DFT results

Experimentally, Zn2SiO4 (willemite, R-3) at ambient pressure has a band gap of 5.4 eV.
Task: estimate the DD-r2SCANH result for Zn2SiO4 [I-42d] (at 6 GPa).
Answer: calculated VBM–CBM gap 6.67 eV

Experimentally, unstrained ZnS (8-layer polytype, P63mc) has a volume of 19.71 Å³/atom (diffraction).
Task: estimate the Stillinger-Weber (force field) result for 8H-zinc(II) sulfide [P63mc] (+1.6% biaxial strain in the (11-20) plane).
Answer: mean atomic volume 20.1 Å³ per atom